First-principles data

Calculations on B<sub>7</sub>N<sub>3</sub>As<sub>2</sub>Sb<sub>2</sub> in R3m with revTPSS (remark: doubtful: it includes the strain energy of another functional's geometry) yield a formation energy of 0.5 eV per atom. With SCAN+rVV10, we obtain for carbon dioxide in P4<sub>2</sub>/mnm (at 2 GPa) a volume of 12 Å³ per atom. In the lab, CO2 (Pa-3) at ambient pressure shows a volume of 14.82 Å³/atom (150 K, diffraction). With r2SCAN meta-GGA, we obtain for BiLuSr<sub>2</sub>O<sub>6</sub> in C2/m ((010) biaxial strain, ε = -0.8%) a calculated smallest direct gap of 2.697 eV. With vdW-DF-C09, we obtain for Al<sub>3</sub>AgTi<sub>2</sub> in P6<sub>3</sub>/mmc a net magnetic moment of 0.1 μB per atom. Calculations on PtHf<sub>3</sub>Se<sub>8</sub> in P1 ((001) biaxial strain, ε = -3%) with HSE06+D3 (remark: doubtful: two programs disagree under rev-vdW-DF2) yield a lattice constant c of 11.80 Å and a strain normal to the (001) plane of 2.198 %. With DFT (PBEsol), we obtain for α-Al<sub>4</sub>SiC<sub>4</sub> ((0001) biaxial strain, ε = -3%) a volume of 11 Å³ per atom. In the lab, unstrained Al4SiC4 (P63mc) shows a volume of 11.20 Å³/atom (298 K, diffraction). With HSE06+D3(BJ), we obtain for C<sub>10</sub>H<sub>6</sub>Cl<sub>2</sub>N<sub>2</sub>O<sub>4</sub> in P-1 ((001) biaxial strain, ε = +1%) (remark: doubtful: the cell isn't fully relaxed) a calculated band gap of 2.5 eV. Calculations on Al<sub>5</sub>PdFe<sub>4</sub> in P4/mmm with DFT (PBEsol) yield a volume of 12 Å³ per atom. Calculations on Al<sub>4</sub>AgCuNi<sub>6</sub> in I4/mmm with HSEsol yield a volume of 12 Å³ per atom. With HLE17, we obtain for mercury(II) fluoride in Pnma a mean electron effective mass of 0.34 electron masses. Calculations on Ir<sub>3</sub>Nb<sub>2</sub> in I4/mmm with PET-OMat-S (machine-learned potential) yield an elastic constant C11 of 242.3 GPa, an elastic constant C12 of 324.6 GPa, an elastic constant C13 of 159.9 GPa, an elastic constant C33 of 388.8 GPa and an elastic constant C44 of 79.24 GPa. Calculations on Pd3Ag2Cu2 in C2/m with PBEsol+DMFT yield a largest lasting moment of a d shell in the paramagnet of 0.013 μB, a largest instantaneous moment of a d shell of 0.577 μB and a mass enhancement of the quasiparticles of 1.016. With DFT (PBEsol), we obtain for CrCa<sub>5</sub>Se<sub>6</sub> in C2/m a formation energy of -1.7 eV per atom. Calculations on Mn<sub>3</sub>Se<sub>4</sub> in Fd-3m with r2SCAN meta-GGA (remark: not the ground state) yield a largest spin moment on one atom of 4.348 μB, a Poisson's ratio (Hill average) of 0.386, a longitudinal speed of sound in a polycrystal of 4.179 km/s, a transverse speed of sound in a polycrystal of 1.804 km/s and an elastic Debye temperature of 215.1 K. Calculations on Lu<sub>2</sub>SbO<sub>2</sub> in I4/mmm with MACE-MPA-0 (machine-learned potential) yield a shear modulus (Hill average) of 38.88 GPa, a Young's modulus (Hill average) of 102.6 GPa, an elastic constant C11 of 143.8 GPa, an elastic constant C12 of 71.18 GPa, an elastic constant C13 of 53.47 GPa and an elastic constant C33 of 213.0 GPa. Calculations on NiCuRb<sub>2</sub>Cl<sub>6</sub> in P-3m1 with MGGAC yield a spin polarisation near the Fermi level of -100 % and a largest spin moment on one atom of 1.650 μB. Calculations on Nb<sub>6</sub>C in P-31m with MS-PBEl yield a density of states within about 0.2 eV of the Fermi level of 0.949 states/eV per atom. Calculations on Ga<sub>4</sub>P<sub>3</sub>Bi in I-42m with HLE17 yield a mean electron effective mass of 0.05 electron masses. With rev-vdW-DF2, we obtain for BiTe<sub>2</sub>Cl<sub>4</sub> in P-1 (in the BiTe<sub>2</sub>Br<sub>4</sub> lattice) a calculated band gap of 1.2 eV. With PET-OMAD-S (machine-learned potential), we obtain for BiAlRbH in R3m a bulk modulus of 23 GPa. With r2SCAN meta-GGA, we obtain for Ag<sub>7</sub>Cu in Fm-3m ((100) biaxial strain, ε = +2%) a volume of 17 Å³ per atom. Calculations on Ni<sub>3</sub>Pt<sub>2</sub>Mn<sub>2</sub> in Cmmm with MACE-MPA-0 (machine-learned potential) yield a lowest optical phonon at the zone centre (negative if imaginary) of -46.54 cm⁻¹. Calculations on VTaNa<sub>2</sub>S<sub>4</sub> in P-62m with r2SCANh yield a calculated band gap of 0.8 eV. Calculations on a 2D slab of GaB<sub>3</sub>N<sub>2</sub>P<sub>2</sub> with WC yield an ionization potential of 5.2 eV.